{"formula": "Ba2Y2S5", "sg": "I4/mmm", "xc": "r²SCAN", "net magnetization [Bohr magnetons per atom]": 0.00}
{"formula": "vanadium oxide V3O4", "sg": "Fmmm", "xc": "r²SCAN+U", "maximum local magnetic moment [Bohr magnetons]": 1.78, "volume magnetization μ_0M [T]": 0.00, "FM stabilisation energy against the most favourable competing order [meV per magnetic atom]": -184}
{"formula": "Mo2SiO6", "sg": "P21", "xc": "r²SCAN", "maximum local magnetic moment [Bohr magnetons]": 0.35, "absolute DOS spin polarization at E_F [%]": 13}
{"formula": "strontium nickel ruthenium oxide Sr4NiRuO8", "sg": "Cmmm", "xc": "r²SCAN", "remark": "the magnetic order is undecided", "net magnetization [Bohr magnetons per atom]": 0.29}
{"formula": "lanthanum yttrium nickel sulfide LaYNiS5", "sg": "P-1", "xc": "r²SCAN+rVV10", "E_form [eV atom⁻¹]": -1.64}
{"formula": "Cd1 Po1", "sg": "P63mc", "case": "(10-12)-oriented surface", "xc": "GGA-PBEsol", "surface energy per unit area [J m-2]": 0.29}
{"formula": "Au1 O2 P1 Sr3", "sg": "Pmm2", "xc": "r²SCAN", "remark": "the magnetic order is undecided", "net magnetization [Bohr magnetons per atom]": 0.01}
{"formula": "Sr3BiO5", "sg": "P21/c", "xc": "r²SCAN", "calculated energy band gap [eV]": 2.07}
{"formula": "WCo2Pt", "sg": "Fm-3m", "xc": "r²SCAN", "net magnetization [Bohr magnetons per atom]": 0.00}
{"formula": "lanthanum molybdenum oxide La2MoO6", "sg": "P-3m1", "xc": "r²SCAN", "E_form [eV atom⁻¹]": -3.05}
{"formula": "ruthenium vanadium oxide RuV2O6", "sg": "P42/mnm", "xc": "r²SCAN+U", "net magnetization [Bohr magnetons per atom]": 0.44}
{"formula": "Cr1 Fe1 O10 Si2 Ti2", "sg": "C2", "xc": "r²SCAN+U", "E_form [eV atom⁻¹]": -2.84}
{"formula": "SrLaMnSbO6", "sg": "Pc", "xc": "r²SCAN+U", "net magnetization [Bohr magnetons per atom]": 0.00}
{"formula": "alpha-B2O3", "xc": "PBE0", "atomic volume [Å3/atom]": 9.5, "lab value": "volume 9.05 Å³/atom (diffraction)"}
{"formula": "rhodium gold antimonide RhAu3Sb2", "sg": "R-3m", "xc": "r²SCAN+rVV10", "net magnetization [Bohr magnetons per atom]": 0.00}
{"formula": "CoMnO3(OH)", "sg": "Pmn21", "xc": "r²SCAN", "E_form [eV atom⁻¹]": -1.55}
{"formula": "AgCu2AsS4", "sg": "I-42m", "xc": "HSE", "calculated energy band gap [eV]": 1.23}
{"formula": "iron aluminum germanide FeAl2Ge", "sg": "P42/mnm", "case": "(001)-oriented surface", "xc": "r²SCAN", "surface energy per unit area [J m-2]": 1.45}
{"formula": "iron cobalt beryllium silicide FeCo2Be2Si", "sg": "P-3m1", "xc": "r²SCAN", "E_form [eV atom⁻¹]": -0.30}
{"formula": "strontium yttrium oxide SrYO2", "sg": "P21/m", "xc": "r²SCAN", "density ρ [g/cm³]": 4.65, "formation energy with respect to competing phases [meV/atom]": 66, "D(E_F) [per eV per atom]": 0.10}
{"formula": "O4 Si1 W1", "sg": "C2/m", "xc": "r²SCAN", "calculated direct gap E_g^dir [eV]": 0.88}
{"formula": "Ge1 Se1", "sg": "P63mc", "xc": "HSE", "calculated energy band gap [eV]": 0.00, "lab value": "Ge1 Se1 (orthorhombic): band gap 1.2 eV (approximate value)"}
{"formula": "Bi2 Cr1 S6 Sb1", "sg": "P21/m", "xc": "r²SCAN+rVV10", "density ρ [g/cm³]": 5.57, "formation energy with respect to competing phases [meV/atom]": 33, "cohesive energy [eV atom⁻¹]": 3.56}
{"formula": "potassium lithium tin nitride K4LiSn2N3", "sg": "I4/mmm", "xc": "r²SCAN", "E_form [eV atom⁻¹]": -0.03}